First-principles data

According to BEEF-vdW, Rh4Co5Ni in P-6m2, No. 187 has a net magnetization of 1.06 μ_B/atom.

At the optB88-vdW level, MnGe4S5 in I4, No. 79 (ferromagnetic) shows a net magnetization of 0.50 μ_B/atom.

At the DFT-r2SCAN level, ordered Ge0.5Sn0.5S0.25Te0.75 in P4/mmm, No. 123 shows a power reflection coefficient at 589 nm of 70.59 %, an index of refraction at 589 nm of 3.870, an extinction coefficient κ (λ = 589 nm) of 5.378, an index of refraction at 193 nm of 1.294 and an extinction coefficient κ (λ = 193 nm) of 1.423.

At the DFT-PBEsol level, LaYGeN2O2 in P3m1 shows a me* of 0.53 m₀.

In experiments on C4H4GaI3N2 (P-1), the volume is 19.56 Å³/atom (123 K, diffraction). At the PET-MAD-S 1.6+D3(BJ) (machine-learned potential) level, C4H4GaI3N2 in P-1, No. 2 shows a volume per atom of 19.4 Å³/atom.

According to DFT-r2SCAN, CrV2CN2 in Fmmm, No. 69 (remark: doubtful) has a calculated band-gap energy of 0.00 eV.

At the rev-vdW-DF2 level, TiMoSe4 in P2/m, No. 10 shows a density of states within about 0.2 eV of the Fermi energy of 0.625 states/eV per atom.

According to r2SCAN+rVV10, NbSiSe in P4/nmm has a volume per atom of 18.4 Å³/atom.

At the MS0 level, C2H6Hg in P21/c, No. 14 (under 0.5 GPa) (remark: doubtful) shows a hole effective mass mh* harmonically averaged over directions of 2.606 m₀.

At the DFT-PBEsol level, BeHg3S4 in P-43m shows a lowest zone-center optical phonon frequency (negative if imaginary) of 26.19 cm^-1.

According to DFT-PBEsol, Sr3Sc2HfO9 in P-3m1, No. 164 has a density of states within about 0.4 eV of the Fermi energy of 0.724 states/eV per atom.

At the evGW0@r2SCAN level, He in Fm-3m (at 4 GPa) shows a calculated lowest direct band-gap energy E_dir of 29.10 eV.

At the r2SCAN+D3(BJ)-ATM level, Sn2ZrO4 in P42/mbc shows an E_f of -2.34 eV/atom.

According to MACE-MPA-0 (machine-learned potential), PdRu5Ge3 in Amm2, No. 38 has a lowest zone-center optical phonon frequency (negative if imaginary) of 26.94 cm^-1.

According to DFT-HSE06, ordered FeSCl0.5I0.5 in Pmm2, No. 25 has a net magnetization of 0.33 μ_B/atom.

At the PET-MAD-S 1.6 (machine-learned potential) level, Sr2PtAg in R3m shows a Hill shear modulus of 13.60 GPa, an aggregate Young's modulus Y (VRH) of 36.19 GPa, a single-crystal elastic constant C11 of 77.12 GPa, a single-crystal elastic constant C12 of 53.26 GPa, a single-crystal elastic constant C13 of 14.82 GPa and a single-crystal elastic constant C33 of 38.85 GPa.

According to DFT-HSE06, monoclinic Cu2SiS3 in Cc (+3.6% shear strain between [100] and [010]) has a ⟨dNN⟩ of 2.178 Å, a min. Si–1NN distance of 2.087 Å and a maximum distance from Si to its first-shell neighbors of 2.238 Å.

At the MS2 level, Ta3Os in Pm-3n, No. 223 (+0.75% uniaxial deformation along [110]) shows a density of states within about 0.2 eV of the Fermi energy of 0.585 states/eV per atom.

At the DFT-PBEsol level, LaZrNbO6 in P-31c (remark: doubtful) shows a hole effective mass mh* harmonically averaged over directions of 1.811 m₀.

According to DFT-PBEsol, ordered Ta0.25Nb0.75C in Pm-3m, No. 221 has a density of states within about 0.2 eV of the Fermi energy of 0.342 states/eV per atom.

According to DFT (LDA), C12H12N2Te2 in P-1, No. 2 has a me* of 1.20 m₀.

According to DFT-PBEsol, CaYIr2Ga in Imm2, No. 44 has an E_f of -0.68 eV/atom.

At the rVV10 level, C10H16N4O4 in P21/c (at 3 GPa) shows a lowest zone-center optical phonon frequency (negative if imaginary) of 18.61 cm^-1.

At the DFT-r2SCAN level, WPt2Co in Cmcm, No. 63 (cell parameters taken from WRh2Co) shows a density of states within about 0.2 eV of the Fermi energy of 0.823 states/eV per atom, a spin polarization P close to the Fermi level of -10.43 % and a highest spin moment of any atom of 1.215 Bohr magnetons.

At the DFT-HSE06 level, ordered In0.75Al0.25P0.75As0.25 in P3m1, No. 156 ((0001) in-plane biaxial strain of -0.75%) shows a me* of 0.11 m₀.

At the DD-r2SCANH level, ordered Rb0.5NaLi1.5P in R-3m, No. 166 shows a calculated lowest direct band-gap energy E_dir of 2.343 eV.

At the PET-OMat-S (machine-learned potential) level, Ni3Pt2Ga in Cmmm, No. 65 shows a lowest zone-center optical phonon frequency (negative if imaginary) of 110.1 cm^-1.

At the DFT-PBEsol level, Cr3Ge5Se2Te6 in Cm, No. 8 shows a volume per atom of 23.3 Å³/atom.

According to DFT-r2SCAN, Pd8Mn in I4/mmm, No. 139 (without spin polarization) has a density of states within about 0.4 eV of the Fermi energy of 1.629 states/eV per atom.

When SnTe (Fm-3m) is measured, the volume is 31.11 Å³/atom (diffraction). According to AM05, rock-salt tin(II) telluride in Fm-3m, No. 225 has a volume per atom of 31.7 Å³/atom.

At the DFT-HSE06 level, Ag4Sn3Se8 in R-3m, No. 166 ((11-20) in-plane biaxial strain of -2.4%) shows a density of states within about 0.4 eV of the Fermi energy of 0.136 states/eV per atom.

According to vdW-DF2, YPtP in P-6m2, No. 187 has a ΘD (elastic) of 240.2 K.